Calculated properties

Task: estimate the r2SCAN+rVV10 result for NaPF6 in R-3.
Answer: volume per atom 15.1 Å³ per atom
When NaPF6 (Fm-3m) is measured, the volume is 13.79 Å³/atom (diffraction).

Q: What does r2SCAN give for ThS in P6$_{3}$/mmc?
A: The volume per atom is 23.7 Å³ per atom.
Experimentally, ThS (Fm-3m) has a volume of 22.80 Å³/atom (diffraction).

Q: What does r2SCAN+rVV10 give for Cs₂TeSeS in Pnma?
A: The volume per atom is 36.7 Å³ per atom.

Q: What does r2SCAN give for TlP2N3F2 in P321?
A: The volume per atom is 13.8 Å³ per atom.

Task: estimate the r2SCAN result for Tc$_{3}$ReZr$_{2}$ in R-3m.
Answer: volume per atom 17.1 Å³ per atom

Q: What does r2SCAN give for Pr2MgAu4Hg3 in R-3m?
A: The volume per atom is 23.0 Å³ per atom.

Task: estimate the rev-vdW-DF2 result for HfHg$_{2}$Cl$_{6}$ in P-1.
Answer: volume per atom 26.1 Å³ per atom

Q: What does r2SCAN+rVV10 give for AgAuS in Cmme?
A: The volume per atom is 22.4 Å³ per atom.